First-principles data

Ca3 Ge2 Mg3 O2 in Fmm2, No. 42 by DFT-LDA => formation energy from the elements -1.41 eV per atom
LiGaS2 (lithium gallium sulfide) in I-42d, No. 122 by PET-MAD-S 1.6 (machine-learned potential) => mean atomic volume 20.0 Å³/atom; vs measured: LiGaS2 (Pna21): volume 19.90 Å³/atom (diffraction)